[PBEsol] AuIn4 in Ccce, +2% biaxial strain in the (010) plane: density of states N(E) averaged over approximately EF ± 0.2 eV = 0.394 states/eV per atom, avg. in-plane stress (+ = tension) = 1.168 GPa
[PBE0@PBE] In2BP2As in Imm2: computed VBM–CBM gap = 1.6 eV
[WC] Cd₂SnMgO₄ in P4mm: computed minimum direct band gap = 0.940 eV
[PBE] MgTiO₃ (magnesium titanium trioxide) in R3m: harmonic mean of the directional hole effective masses = 1.524 m_0
[PET-OMat-S (machine-learned potential)] Cd₄S₂SeTe in P3m1: formation energy per atom = -0.6 eV/atom
[PBE+rVV10L] ordered Zr₀.₅Ti₀.₅Si in Pmc2₁: computed VBM–CBM gap = 0.0 eV
[PBE] α-CsCl in Pm-3m, +1% biaxial strain in the (001) plane: static relative permittivity = 11; vs measured: unstrained CsCl (Pm-3m): static permittivity 7.2 (table mostly at 300 K)
[PBE] Fe (elemental iron) in I4/mmm: density of states N(E) averaged over approximately EF ± 0.4 eV = 1.281 states/eV per atom, maximum site-projected spin moment = 1.588 μB; vs measured: Fe (fcc, Fm-3m): ordered moment 0.7 μB (for Fe, metastable fcc phase)
[LDA] NbMo in Cmmm, -2% equibiaxial strain in (001): density of states N(E) averaged over approximately EF ± 0.2 eV = 0.577 states/eV per atom, mean Fermi velocity ⟨vF⟩ = 8.206 10⁵ m/s, strain-induced change in total energy = 15.50 meV atom⁻¹, avg. in-plane stress (+ = tension) = -7.579 GPa
[r2SCAN] Sc₂AsPO₈ in I4̄m2, +0.75% equibiaxial strain in (001): me* = 0.89 m_0
[LDA] Mo2SSe3 in P3m1, +3% biaxial strain in the (0001) plane: strain-induced change in total energy = 24.38 meV atom⁻¹, avg. in-plane stress (+ = tension) = 6.737 GPa
[PET-OMat-S (machine-learned potential)] RuBC in P6₃mc (remark: without LO-TO splitting): highest optical phonon frequency at Γ = 820 cm^-1
[GFN1-xTB (tight binding)] W2MoSnS8 in P-6m2 (remark: doubtful: it relaxed to a cell whose proportions differ from the given one's by over 8%): B0 = 68 GPa
[r2SCAN] Pb2ZrTiO6 in Imm2 (remark: doubtful: the cell's symmetry or starting geometry may have kept it from a lower structure): harmonic mean of the directional hole effective masses = 0.540 m_0
[LDA] Zr2HfTiO8 in P1, -0.5% biaxial strain in the (100) plane: a = 5.018 Å, b lattice parameter = 5.063 Å, lattice parameter c = 5.156 Å, density = 6.901 g/cc, mean nearest-neighbor separation = 2.003 Å, min. Zr–1NN distance = 2.031 Å
[PBE] TiO2 in Fd-3m, at 4.5 GPa: volume = 24 A^3/atom; vs measured: TiO2 (P42/mnm) at ambient pressure: volume 10.39 Å³/atom (300 K, diffraction)